Simulation summary

Crystal & Symmetry & Method & Least direct gap by evGW0 [eV] & lab value \\
\hline
arsenic(V) sulfide & P2$_1$/c & evGW0 from r²SCAN & 3.72 & - \\
orthorhombic germanium monoselenide & - & evGW0 from r²SCAN & 1.57 & smallest direct gap 1.15 eV (single crystal, room-temperature absorption) \\
NaAs & P2$_1$/c & evGW0 from r²SCAN & 1.64 & - \\
alpha-Al$_4$SiC$_4$ & - & evGW0 from r²SCAN & 3.01 & smallest direct gap 3.2 eV (hexagonal wurtzite-type Al4SiC4, phase modulated spectroscopic ellipsometry) \\
SrZn$_2$O$_3$ & Immm & evGW0 from r²SCAN & 4.38 & - \\
Mg3BN3 & P63/mmc & evGW0 from r²SCAN & 3.51 & - \\
BaZn(BO$_3$)F & P$\bar{6}$ & evGW0 from r²SCAN & 7.59 & - \\
ZnAlAsS & R3m & evGW0 from r²SCAN & 2.80 & - \\
double perovskite Ca$_2$AlTaO$_6$ & - & evGW0 from r²SCAN & 7.13 & - \\
B20 RuGe & - & evGW0 from r²SCAN & 0.44 & band gap 0.15 eV (B20 cubic, ceramic, electrical resistivity) \\
MgAs2O6 & P-31m & evGW0 from r²SCAN & 6.66 & - \\
AgAl$_3$As$_2$Te$_2$ & P$\bar{4}$m2 & evGW0 from r²SCAN & 2.11 & - \\
Ga2GeTe & I-42d & evGW0 from r²SCAN & 1.14 & - \\
LiBeAs & P4/nmm & evGW0 from r²SCAN & 2.41 & - \\
Ba$_3$In$_2$O$_6$ & I4/mmm & evGW0 from r²SCAN & 3.28 & - \\
4H-SiC & P63mc & evGW0 from r²SCAN & 4.80 & SiC (3C, F-43m): smallest direct gap 6.0 eV (298 K) \\
MgHg$_4$Te$_5$ & I$\bar{4}$ & evGW0 from r²SCAN & 0.67 & - \\
Mg3ZnO4 & Pm-3m & evGW0 from r²SCAN & 6.71 & - \\
cubic boron arsenide & F$\bar{4}$3m & evGW0 from r²SCAN & 4.38 & smallest direct gap 4.12 eV (zinc blende, 300 K, spectroscopic ellipsometry) \\
YMoB$_4$ & Pbam & evGW0 from r²SCAN & 0.49 & band gap 0.28 eV (resistivity vs temperature) \\
chalcopyrite BeSnAs$_2$ & - & evGW0 from r²SCAN & 1.76 & - \\
Mg3ZnTe4 & I-42m & evGW0 from r²SCAN & 3.77 & - \\
In2SbP & P-4m2 & evGW0 from r²SCAN & 0.47 & - \\
Hg$_2$CdS$_3$ & Cc & evGW0 from r²SCAN & 0.92 & - \\